Simulation summary

HfMoO₅ [C2, No. 5], external pressure of 8 GPa
functional: PET-MAD-S 1.6 (machine-learned potential)
average volume per atom: 11.5 Å^3/atom

Ti4Nb2C3N3 [Pm], +0.8% biaxial strain in the (001) plane
functional: PBEsol
average volume per atom: 10.1 Å^3/atom

FePdAsCl [Pmm2, No. 25]
functional: rev-vdW-DF2
average volume per atom: 19.8 Å^3/atom

WO₂ (tungsten dioxide) [P2₁/c, No. 14]
functional: PET-OMAD-S (machine-learned potential)
average volume per atom: 9.9 Å^3/atom
experimental value: volume = 11.09 Å³/atom (diffraction)

NiAgAl₃ [P3m1, No. 156], biaxially strained by +1.2% in the (0001) plane
functional: PET-OMAD-S (machine-learned potential)
average volume per atom: 15.6 Å^3/atom

Y3In2GaN6 [P4mm]
functional: PET-OMAD-S (machine-learned potential)
average volume per atom: 13.1 Å^3/atom

KLuAg8Sb4 [C2/m], at 4.5 GPa
functional: PBE
average volume per atom: 21.2 Å^3/atom

CoNiAl₂ [P2/m, No. 10], biaxially strained by -0.75% in the (010) plane
functional: PBE
average volume per atom: 12.4 Å^3/atom

Al₅InGa₂N₂As₆ [Pm, No. 6]
functional: GFN1-xTB (tight binding)
average volume per atom: 19.3 Å^3/atom

Sc₂GeHfO₇ [Cm, No. 8], biaxially strained by +2% in the (001) plane
functional: r2SCAN
average volume per atom: 13.8 Å^3/atom

β-silicon nitride [P6₃/m, No. 176], external pressure of 5 GPa
functional: r2SCAN
average volume per atom: 10.2 Å^3/atom
experimental value: Si3N4 (P63/m) at ambient pressure: volume = 10.39 Å³/atom (200 K, diffraction)

Ti2HfCN2 [I4/mmm], -4.5% uniaxial strain along [001]
functional: PBEsol
average volume per atom: 10.1 Å^3/atom

InGaSb2 [P3m1], -2.4% uniaxial strain along [11-20]
functional: LDA
average volume per atom: 30.4 Å^3/atom

KNi₂Se₂ [I4/mmm, No. 139], biaxially strained by +2% in the (001) plane
functional: PET-MAD-S 1.6 (machine-learned potential)
average volume per atom: 20.3 Å^3/atom
experimental value: unstrained KNi2Se2 (I4/mmm): volume = 20.49 Å³/atom (300 K, diffraction)

WSiC₂ [Pm, No. 6], uniaxial strain ∥ [010]: +0.5%
functional: PBE
average volume per atom: 11.8 Å^3/atom

Ge₃Si₃N₈ [C2, No. 5]
functional: r2SCAN
average volume per atom: 10.4 Å^3/atom